1. tetragonal LaZnZr₂ in P4/mmm, #123: r2SCAN meta-GGA ρ(300 K) 50.4 μΩ cm
2. 1T-PtS₂ in P-3m1, #164: rSCAN calculated band gap 0.76 eV [experimental value: band gap 0.95 eV (layer-type structure)]
3. rhombohedral BiGa₃S₂Te₄ in R3m, #160: r2SCAN+D3(BJ) volume per atom 26.1 Å^3/atom
4. triclinic Al₃Ti in P-1, #2: BEEF-vdW density of states N(E) averaged over approximately EF ± 0.4 eV 0.474 states/eV per atom
5. monoclinic Ga₂MnO₂S₂ in C2, #5: HSE06 hybrid DFT (remark: not the ground state) heat of formation -1.38 eV atom⁻¹
6. beta-O₅V₂ in P2₁/m, #11: HSE06+D3(BJ) calculated lowest direct band-gap energy E_dir 3.343 eV [experimental value: O5V2 (Pmmn): smallest direct gap 2.3 eV (powder, diffuse reflectance)]
7. Mg2AsH in R-3m, on the lattice of Mg2PH: HSE06 hybrid DFT calculated band gap 2.25 eV
8. orthorhombic NbPdPtRu in Pmmm, #47: GGA-PBEsol density of states N(E) averaged over approximately EF ± 0.2 eV 0.683 states/eV per atom, mean Fermi velocity ⟨vF⟩ 3.552 10⁵ m/s, polycrystalline shear modulus in the Voigt-Reuss-Hill approximation 139.3 GPa, Young's modulus E in the Hill approximation 357.1 GPa, Voigt-Reuss-Hill Poisson ratio ν_VRH 0.282, longitudinal wave speed cL in a polycrystal 5.741 km s⁻¹
9. tetragonal CuGeP₂ in I-42d, #122, +2% biaxial strain in the (001) plane: HSE06 hybrid DFT density of states N(E) averaged over approximately EF ± 0.2 eV 0.415 states/eV per atom, elastic strain energy 3.128 meV per atom, mean in-plane stress σ∥ (positive = tensile) 1.609 GPa
10. tetragonal Ca₄O₅Sr in I4/m, #87: r2SCAN meta-GGA static dielectric constant κ 16.2
11. YHf2N3 in P-3m1: HSE06 hybrid DFT lowest optical-branch frequency at the BZ center (negative for an imaginary mode) 103.7 1/cm
12. monoclinic Ba₂GeSe₄ in P2₁/m, #11: GGA-PBEsol heat of formation -1.37 eV atom⁻¹